Simulation summary

Compound & Space group & Case & experimental value & Method & Remark & Average volume per atom [Å3/atom] \\
\hline
InGaTe3 & Cmc21 & - & - & HSE06+D3 & - & 32.3 \\
PbMn$_{2}$F$_{6}$ & No. 162 & spin polarisation off & - & LDA+U & - & 13.0 \\
LaCr$_{2}$AlO$_{6}$ & No. 146 & - & - & r²SCAN & not the ground state & 10.8 \\
In$_{3}$GaAl$_{3}$P$_{7}$ & No. 160 & - & - & HSE06 & - & 22.6 \\
NiPt2Ge2 & P4/mbm & at 5 GPa & - & r²SCAN & - & 14.5 \\
Al2SSe2 & Cc & - & - & optB88-vdW & - & 24.6 \\
Ti2Si3 & P-4c2 & - & - & PET-OMat-S (machine-learned potential) & - & 16.7 \\
In3VO7 & R3m & +1% biaxial strain in the (0001) plane & - & r²SCAN & - & 15.0 \\
CBr$_{4}$N$_{2}$S$_{3}$ & No. 33 & - & - & r²SCAN+D3(BJ) & - & 23.7 \\
SnH$_{2}$F$_{2}$ & No. 15 & P = 2 GPa & - & rev-vdW-DF2 & doubtful: it relaxed to a cell whose proportions differ from the given one's by over 8% & 11.4 \\
TiFeB2 & P21/c & - & - & PBEsol & - & 9.0 \\
Ta2VWN4 & P3m1 & -2.4% biaxial strain in the (0001) plane & - & PBEsol & - & 9.6 \\
CoPd$_{4}$Ni$_{2}$Ag & No. 99 & - & - & PBEsol & - & 13.4 \\
GeSc$_{2}$Te$_{4}$ & No. 160 & - & - & r²SCAN+rVV10 & - & 29.4 \\
ThPb & No. 221 & - & ThPb (I41/amd): volume 29.15 Å³/atom (diffraction) & r²SCAN+SOC & - & 30.2 \\
Au$_{6}$Al & No. 148 & P = 5 GPa & - & r²SCAN & - & 16.8 \\